Calculated properties

Formula & Symmetry & Case & experiment & Functional & Remark & Volume per atom [Å³/atom] \\
\hline
2H-tin(IV) sulfide & P-3m1 & (0001) plane strained biaxially by -1.5% & - & DFT-LDA & - & 21.1 \\
titanium (Ti) & Fm-3m & - & Ti (P63/mmc): volume = 17.66 Å³/atom (diffraction) & DFT-LDA & - & 16.0 \\
soda niter (sodium nitrate) & - & pressure: 5 GPa & NaNO3 (R-3c) at ambient pressure: volume = 12.48 Å³/atom (293 K, diffraction) & DFT-LDA & - & 10.2 \\
B2 RuGa & Pm-3m & - & volume = 13.64 Å³/atom (diffraction) & DFT-LDA & - & 13.0 \\
half-Heusler MgAgAs & - & - & volume = 20.25 Å³/atom (diffraction) & PET-OMAD-S (machine-learned potential) & - & 19.8 \\
InBN$_{2}$ & P-4m2 & (001) plane strained biaxially by -2% & - & PBE+D3 & - & 9.8 \\
Nb$_{3}$WAl$_{2}$C$_{2}$ & P3m1 & - & - & GGA-PBE & - & 14.3 \\
fcc metallic lead & - & - & volume = 30.33 Å³/atom (diffraction) & GGA-PBE & - & 31.8 \\
ordered Sc$_{0.5}$In$_{0.5}$N & R3m & pressure: 2.5 GPa & - & PET-MAD-S 1.6 (machine-learned potential) & - & 14.8 \\
tetragonal lanthanum dicarbide & - & - & volume = 16.95 Å³/atom (diffraction) & DFT-LDA & - & 16.2 \\
fcc lanthanum trihydride & - & - & - & PET-OMAD-S (machine-learned potential) & - & 10.4 \\
Nb$_{2}$FeRuSb$_{2}$ & P-4m2 & - & - & GGA-PBEsol & - & 18.1 \\
antifluorite Li2Se & Fm-3m & +1% biaxial strain in the (001) plane & unstrained Li2Se (Fm-3m): volume = 18.05 Å³/atom (diffraction) & GGA-PBEsol & - & 17.8 \\
antifluorite potassium selenide & - & pressure: 1 GPa & K2Se (Fm-3m) at ambient pressure: volume = 37.69 Å³/atom (diffraction) & GGA-PBE & - & 36.7 \\
TiCd & P4/nmm & - & volume = 18.88 Å³/atom (diffraction) & GGA-PBEsol & - & 18.2 \\
rock-salt barium sulphide & - & - & volume = 32.58 Å³/atom (diffraction) & r2SCAN+D3(BJ) & - & 32.6 \\
YPtP & F-43m & - & - & GGA-PBEsol & - & 20.1 \\
HgS & P3121 & - & volume = 23.55 Å³/atom (diffraction) & GGA-PBEsol & - & 20.6 \\
LaRh$_{2}$Ge$_{2}$ & I4/mmm & - & - & GGA-PBEsol & - & 18.2 \\
Zr2TiC3 & I4/mmm & - & - & DFT-LDA & - & 11.6 \\
C15 LaRh$_{2}$ & - & - & volume = 18.49 Å³/atom (diffraction) & PET-MAD-S 1.6 (machine-learned potential) & - & 18.8 \\
IrAgCu2 & P4/mmm & - & - & r2SCAN meta-GGA & - & 13.5 \\
aluminum nitride (AlN) & F-43m & - & AlN (P63mc): volume = 10.43 Å³/atom (diffraction) & GGA-PBEsol & - & 10.5 \\
ordered Ga$_{0.5}$Al$_{0.5}$N & R-3m & - & - & GGA-PBEsol & - & 8.9 \\
CuAl3 & P4/mmm & - & - & SevenNet-l3i5 (machine-learned potential) & - & 15.0 \\
hexagonal zinc(II) sulfide & - & - & volume = 19.81 Å³/atom (diffraction) & DFT-LDA & - & 18.7 \\
YGa2 & P6/mmm & - & volume = 21.10 Å³/atom (diffraction) & r2SCAN meta-GGA & - & 20.8 \\
rock-salt zirconium mononitride & Fm-3m & pressure: 2.5 GPa & ZrN (Fm-3m) at ambient pressure: volume = 11.99 Å³/atom (diffraction) & MS2 & - & 11.8 \\
alpha-tin & - & (001) plane strained biaxially by -1% & unstrained Sn (Fd-3m): volume = 34.19 Å³/atom (diffraction) & PET-OMAD-S (machine-learned potential) & - & 34.5 \\
HfSnS$_{4}$ & I-4 & - & - & GGA-PBEsol & doubtful & 27.7 \\
Ca$_{3}$BN$_{3}$ & P4/mmm & (001) plane strained biaxially by -1.2% & unstrained Ca3BN3 (P4/mmm): volume = 14.78 Å³/atom (diffraction) & MS2 & - & 14.5 \\
zinc-blende AlAs & F-43m & -1% uniaxial strain along [001] & unstrained AlAs (F-43m): volume = 22.67 Å³/atom (diffraction) & PBE+D3 & doubtful & 22.9 \\